DFT-HSE06 run on Sr2Bi2O5 (space group Pnma) finished: calculated direct band gap = 3.27 eV, bandgap calculated with spin–orbit coupling (SOC) = 3.16 eV
the study of adsorption in HSE06+D4 (starting from r²SCAN's structures) run on LiRh₄Al₃ (space group I4/mmm, #139), (1 1 4) facet finished: H adsorption energy (HSE06+D4) = -0.86 eV, S adsorption energy (HSE06+D4) = -2.02 eV, HSE06+D4 adsorption energy difference (H minus S) = 1.17 eV
DFT-HSE06 run on Sc7WMo12O48 (space group P1) finished: calculated VBM–CBM gap = 1.4 eV
r²SCAN+U run on MnSb2O6 (space group P-31m) finished: magnetization M = 0.0 μ_B/atom; vs measured: saturation moment per atom = 0.5444 μB (powder, in a saturating field, 2.4 K, pulsed-field magnetisation up to 25 T)
DFT-r2SCAN run on V₄GaSnC₂ (space group P6̄m2, #187), neutral Ga monovacancy, at the Ga-rich extreme finished: defect formation energy = 2.4 eV
DFT-r2SCAN run on Ta (space group Im3̄m, #229), (2 1 1) facet finished: workfunction = 3.9 eV; vs measured: work function = 4.352 eV (bcc, single crystal, (211) face)
DFT-PBEsol run on La₃Mg₇Ir₄ (space group C2/m, #12) finished: bulk elastic modulus = 77 GPa
DFT-r2SCAN run on Y₃Zr₂N₄ (space group C2/m, #12) finished: average volume per atom = 15 Å³/atom
the study of adsorption in HSE06+D4 (starting from r²SCAN's structures) run on InNbO₄ (space group P2/c, #13), (0 1 0) facet finished: ΔE_ads(OH) at the HSE06-D4 level = 2.11 eV
DFT-r2SCAN run on Y₂TaRu₅B₂ (space group P4/mbm, #127) finished: average volume per atom = 14 Å³/atom
DFT-r2SCAN run on MoAl₆ (space group Cmcm, #63) finished: E_f = -0.1 eV per atom
DFT-r2SCAN run on Hf8Ti15TaO48 (space group Cm) (remark: the magnetic order is undecided) finished: largest local moment = 0.28 μB, saturation magnetisation μ_0M_s = 0.01 T, energy of the lowest non-ferromagnetic order relative to the ferromagnetic state = 0.0 meV per magnetic atom
DFT-r2SCAN run on Gd4Al4O11 (space group Pm) finished: E_f = -3.4 eV per atom
DFT-r2SCAN run on Co₂VSi (space group Fm3̄m, #225) finished: E_f = -0.5 eV per atom
r²SCAN+rVV10 run on NaBaScSi₂O₇ (space group P2₁/m, #11) finished: E_f = -3.2 eV per atom
r²SCAN+rVV10 run on Bi₂₄HfSb₇Se₄₈ (space group Cm, #8) finished: magnetization M = 0.0 μ_B/atom
r²SCAN+rVV10 run on Ag₄Sn₃Se₈ (space group R3̄m, #166), neutral Ag monovacancy finished: change in net magnetic moment per vacancy = 0.00 μB
DFT-r2SCAN run on ScPd5Sn (space group P4/mmm), (101) surface finished: workfunction = 4.4 eV
DFT-r2SCAN run on rutile-type TaO₂, (1 1 1) facet finished: workfunction = 3.5 eV
DFT-r2SCAN run on ScZr3N4 (space group Cmmm) finished: magnetization M = 0.0 μ_B/atom
r²SCAN, against HSE06's band edges run on AlTaO4 (space group Pbcn), interstitial O finished: defect donor level below the conduction band edge = 3.75 eV, defect acceptor level above the valence band edge = 3.22 eV, deepest defect transition level, from the nearer of the VBM and CBM = 1.73 eV
DFT-HSE06 run on Cu2BeSnSe4 (space group I-4) finished: average volume per atom = 22 Å³/atom
DFT-HSE06 run on In5P3Te3 (space group Cm) finished: E_f = -0.4 eV per atom
HSE06+D3 run on Ga4Se3S (space group P-6m2) finished: average volume per atom = 23 Å³/atom